[r²SCAN+U] BaYCo2O5 (P4mm): volume = 12.7 Å3/atom [observed: BaYCo2O5 (P4/mmm): volume = 12.61 Å³/atom (diffraction)]
[r²SCANh] FeO (C2/m): largest atom-resolved magnetic moment = 3.77 μ_B, saturation magnetic polarisation J_s = 0.28 T, energy change from FM to the most stable non-FM ordering = -81 meV per magnetic atom [observed: FeO (Fm-3m): ordered moment = 4.03 μB (for Fe, for the composition Fe₀.₉₉O, at 8 K, by neutron diffraction, on a powder)]
[r²SCAN+rVV10] suredaite (PbSnS3): energy release (−ΔE) on reactive uptake of O2 = 4.24 eV per molecule, relative mass taken up as O2 in the first step = 22.7 %
[HSE06] Bi2Si2O7 (P-1): computed electronic band gap = 4.85 eV
[r2SCAN] LiTi2V2O6 (C2): ρ_calc = 4.68 g/cc
[r2SCAN] Mn5Co3Sb4 (P-43m): ρ_calc = 7.69 g/cc, energy relative to competing phases = 65 meV/atom, atomization energy per atom = 3.51 eV atom⁻¹, DOS at E_F = 0.35 per eV per atom
[r²SCAN+D4] BiSCl (P3m1): net magnetic moment μ = 0.00 μB/atom
[HSE06] Zn2SnSe4 (I-4): computed electronic band gap = 1.79 eV
[r2SCAN] KP2O5F (P1): heat of formation = -2.40 eV atom⁻¹
[r2SCAN] LiPrPtSn (F-43m): volume = 22.3 Å3/atom
[r2SCAN] Li5Tc3O13 (P21): volume = 14.4 Å3/atom
[r2SCAN] CeCo3Ni2 (P6/mmm): heat of formation = -0.14 eV atom⁻¹
[PBE] CsTl2LuF6 (P21/c): net magnetic moment μ = 0.00 μB/atom
[r²SCAN+U] Li2NiPtO4 (P2/m): heat of formation = -1.46 eV atom⁻¹
[an optimally tuned hybrid (PBE-based)] RbLiBeF4 (P63): optimally tuned α_SR = 48.4 %, ⟨r²⟩ − ⟨r⟩² of the Wannier function used for tuning = 1.48 Å²
[PBE] L21 Fe2CoGa (Fm-3m): heat of formation = -0.04 eV atom⁻¹
[r²SCAN+rVV10] Pb2MnTcO6 (P63mc): volume = 12.8 Å3/atom
[r2SCAN] half-Heusler LiZnP: computed electronic band gap = 1.58 eV [observed: band gap = 2.04 eV (half-Heusler)]
[r2SCAN] La3Au3As4 (C2/m): ρ_calc = 8.38 g/cc, energy relative to competing phases = 6 meV/atom, atomization energy per atom = 4.46 eV atom⁻¹, DOS at E_F = 0.14 per eV per atom
[PBE] Cs4PbMnTe4 (I-4): largest atom-resolved magnetic moment = 4.21 μ_B, saturation magnetic polarisation J_s = 0.00 T, energy change from FM to the most stable non-FM ordering = -13 meV per magnetic atom
[PBE] LiSr2Mg2N3 (C2/c): heat of formation = -0.52 eV atom⁻¹
[PBE] Li7MgSi2 (P21/m): volume = 15.8 Å3/atom
[r²SCAN+rVV10] HgIBr (Cmc21): ρ_calc = 6.29 g/cc, energy relative to competing phases = 6 meV/atom, atomization energy per atom = 1.63 eV atom⁻¹
[HSE06] Bi4TaO8Cl (P4/mmm): computed electronic band gap = 2.52 eV